DFT results

| Crystal | Space group | System | Method | Remark | Result | measured |
|---|---|---|---|---|---|---|
| ZnMg3S3Se | R3m, no. 160 | +1% equibiaxial strain in (11-20) | PBEsol | - | static relative permittivity 7.7 | - |
| MgCu2-type SrPt2 | - | - | optPBE-vdW | - | calculated energy band gap 0.00 eV | band gap 0 eV (C15, a metal, no gap) |
| BaZrSb2O8 | P-3m1, no. 164 | - | TASK | - | calculated energy band gap 4.07 eV | - |
| BaMg2O3 | Immm | at 8 GPa | PBEsol | - | calculated minimum direct band gap 3.468 eV | - |
| inverse perovskite La3SnN | - | - | PBEsol | - | volume 25.6 Å^3/atom | - |
| Sc3ZrSn2 | P-4m2, no. 115 | - | HSE06 | doubtful: it includes the strain energy of another functional's geometry | heat of formation -0.63 eV atom⁻¹ | - |
| Ga2Al2TeS3Se2 | P1, no. 1 | - | r²SCAN | - | density 3.808 g cm⁻³; average nearest-neighbor distance 2.297 Å; cell parameter a 6.672 Å; unit-cell edge length b 6.697 Å; unit-cell parameter c 6.843 Å; mean interatomic distance between sulfur and its 2 nearest neighbouring atoms 2.240 Å | - |
| Al4N3As | Pmm2, no. 25 | - | r²SCAN | - | lowest zone-centre optic mode frequency (negative when imaginary) 134.6 1/cm | - |
| Mg2GeO4 | Fd-3m | - | PET-OMAD-S (machine-learned potential) | - | volume 10.1 Å^3/atom | volume 10.01 Å³/atom (diffraction) |
| Pb2CdI6 | P-31m, no. 162 | -0.75% equibiaxial strain in (0001) | PET-OMAD-S+D3(BJ) (machine-learned potential) | - | volume 36.0 Å^3/atom | - |
| Li2AgAsS4 | I-42m, no. 121 | - | PBEsol | - | lowest zone-centre optic mode frequency (negative when imaginary) 48.42 1/cm; ε_∞ (isotropic average) 6.568; orientationally averaged refractive index in the long-wavelength limit 2.563 | - |
| Mg3Y3RhSi2 | P-62m, no. 189 | - | r²SCAN | - | mean density of states in a window of roughly ±0.2 eV centred on E_F 0.459 states/eV per atom | - |
| MnFePt2 | I-4m2, no. 119 | - | PBEsol | - | volume 13.6 Å^3/atom | - |
| Ga2SeS | R3m, no. 160 | -1% equibiaxial strain in (0001) | HSE06+D3(BJ) | - | calculated energy band gap 2.17 eV | - |
| K2CaSn2S4 | C2/m, no. 12 | - | r²SCAN | - | lowest zone-centre optic mode frequency (negative when imaginary) 50.26 1/cm | - |
| HfSSe | P3m1 | at 6 GPa | GW (G0W0 from r²SCAN) | - | calculated minimum direct band gap 1.871 eV | - |
| GaAsSiTe | P3m1, no. 156 | cell parameters taken from GaAsSiSe | GW (G0W0 from HSE06) | - | calculated minimum direct band gap 1.901 eV | - |
| LiS8 | C2/m, no. 12 | - | rVV10 | - | volume 21.4 Å^3/atom | - |
| TiTaMoAl | F-43m | - | PBEsol | doubtful | mean magnitude of the group velocity on the Fermi surface 2.349 10⁵ m/s | - |
| MgYRh4 | F-43m, no. 216 | - | PBEsol | - | mean density of states in a window of roughly ±0.2 eV centred on E_F 0.809 states/eV per atom; Hill-averaged shear modulus G_H 70.71 GPa; Young's modulus (Voigt–Reuss–Hill average) 186.6 GPa; C11 240.2 GPa; C12 138.6 GPa; C44 88.28 GPa | - |
| KTlO2 | R-3m | - | SCAN+rVV10 | - | volume 15.5 Å^3/atom | - |
| Hg3S2Te | P3m1, no. 156 | - | Stillinger-Weber (force field) | - | Hill-averaged shear modulus G_H 17.56 GPa; Young's modulus (Voigt–Reuss–Hill average) 47.68 GPa; C11 77.14 GPa; C12 43.34 GPa; C13 43.02 GPa; C33 90.28 GPa | - |
| Ga3Al2Bi5 | C2, no. 5 | - | PET-OMat-S (machine-learned potential) | - | volume 33.8 Å^3/atom | - |
| LiTiPdAl | F-43m, no. 216 | - | HSE06 | - | average electron effective mass 1.54 m_e | - |
| Mg3BN3 | P4/mmm, no. 123 | +1.5% equibiaxial strain in (001) | HSE06 | - | calculated minimum direct band gap 1.446 eV; total energy per atom referenced to zero strain 4.126 meV atom⁻¹; average of the two in-plane principal stresses (tension taken as positive) 4.012 GPa | - |
| MgNiO2 | Pmmm, no. 47 | - | PBEsol+DMFT | - | largest lasting magnetic moment of any d shell in the paramagnetic regime 1.878 Bohr magnetons; max. instantaneous d moment 1.908 Bohr magnetons | - |
| LuTiNO2 | I2_12_12_1, no. 24 | - | rVV10 | - | volume 11.7 Å^3/atom | - |
| Ag2TeI6 | R-3, no. 148 | - | LDA | without LO-TO splitting | ω_max(Γ) 152 1/cm | - |
| TaZrN2 | Pmc2_1, no. 26 | - | r²SCAN | - | volume 13.8 Å^3/atom | - |
| ZrV2S4Se2 | P-3m1 | - | rVV10 | - | volume 20.8 Å^3/atom | - |
| monoclinic fergusonite LuNbO4 | - | uniaxial ε_[100] = +2.4%, ε_⊥ = 0 | r²SCAN | - | lowest zone-centre optic mode frequency (negative when imaginary) 108.1 1/cm; ε_∞ (isotropic average) 4.559; orientationally averaged refractive index in the long-wavelength limit 2.135 | - |
| Mn2FeSn | P4/mmm, no. 123 | - | PBEsol | - | density 8.914 g cm⁻³; average nearest-neighbor distance 2.651 Å; cell parameter a 3.771 Å; unit-cell parameter c 3.726 Å; mean Sn-site bond distance (CN = 14) 2.809 Å | - |